First-principles data

- LaSc(BO3)2 in C2: r2SCAN meta-GGA formation energy from the elements -3.3 eV/atom
- RbKCl₂ in Fm3̄m: r2SCAN meta-GGA cell volume per atom 29 Å^3/atom
- LaGdC₄ in Cmmm: r2SCAN meta-GGA volumetric mass density 6.00 g/cm3, E_coh 6.68 eV/atom, electronic density of states at the Fermi level N(EF) 0.30 per eV per atom
- MoF₃ (molybdenum trifluoride) in Pnma: r2SCAN meta-GGA theoretical min. direct gap 2.45 eV
- defect chalcopyrite zinc indium selenide: r2SCAN meta-GGA theoretical E_gap 1.5 eV [measured: band gap = 1.82 eV]
- MoCr₂C₂N in R3̄m: DFT (PBE) formation energy from the elements -0.1 eV/atom
- CrNbO₄ (chromium niobate) in I4₁md: DFT (PBE) max. atomic moment 2.28 μB, μ_0M_s 0.00 T, E(lowest non-FM order) − E(FM) -7 meV per magnetic atom
- KCdSb in P6₃/mmc: HSE06 hybrid DFT theoretical E_gap 0.8 eV
- LiBS2 in Fmmm: r2SCAN meta-GGA cell volume per atom 22 Å^3/atom
- Pt₂Te₃ in R3̄m, spin-unpolarized: optB86b-vdW volumetric mass density 10.83 g/cm3, electronic density of states at the Fermi level N(EF) 0.535 per eV per atom
- Ta₃W₂Si₃C in P6₃/mcm: r2SCAN meta-GGA cell volume per atom 14 Å^3/atom
- NaLi₂As in P6₃/mmc: HSE06 hybrid DFT theoretical min. direct gap 1.54 eV
- ScZr₂NbAu₂ in P4/mmm: r2SCAN meta-GGA formation energy from the elements -0.5 eV/atom
- W₂Te₃S in P1, spin-unpolarized: r²SCAN+rVV10 cell volume per atom 24 Å^3/atom
- CsFeO₂ in C2/c: r²SCAN+rVV10 max. atomic moment 3.37 μB, μ_0M_s 0.00 T, E(lowest non-FM order) − E(FM) -351.3 meV per magnetic atom [measured: CsFeO2 (Pbca): ordered moment = 3.9 μB (for Fe, neutron powder diffraction)]
- AcSCl in Pnma: DD-r²SCANH with spin-orbit coupling theoretical E_gap 4.9 eV